First-principles data

With HSE06, we obtain for NiAs-type MgTe (P63/mmc) a calculated Eg (direct) of 2.608 eV. When MgTe (F-43m) is measured, the band gap is 3.5 eV (quoted in the Experimental column of Table 1). Calculations on an ultrathin sheet of 2H-WSSe (2 layers) with r²SCAN+rVV10 (remark: doubtful) yield a CBM depth below vacuum of 4.71 eV. Calculations on AuSb2 (Pa-3) with PBE yield a calculated electronic band gap of 0.00 eV. Experimentally, AuSb2 (Pa-3) has a band gap of 0 eV (a metal, no gap). Calculations on an ultrathin sheet of tetradymite-type Sb2SeTe2 (3 layers) with RPBE+D3(BJ) yield a CBM depth below vacuum of 4.30 eV. With PBEsol, we obtain for a Ba atom occupying a Sr lattice site in cubic SrF2 (Fm-3m, #225) (1 in 8) a length of lattice vector a of 5.810 Å, an average bond length at the dopant site (8 nearest neighbors) of 2.608 Å and a per-atom volume change ΔV/V0 of 2.882 %. Calculations on a (100) slab of FeCoPd (I4mm, #107) (7.2 Å film) with PET-OMat-S (machine-learned potential) yield an E_surf of 1.89 J m-2. Calculations on CsKPdF6 (F-43m) with LDA (remark: doubtful: it includes the strain energy of another functional's geometry) yield a formation enthalpy of -2.30 eV per atom. Calculations on KRbSn2O3 (R-3m, #166) with GW (G₀W₀@PBE) yield a calculated electronic band gap of 2.04 eV.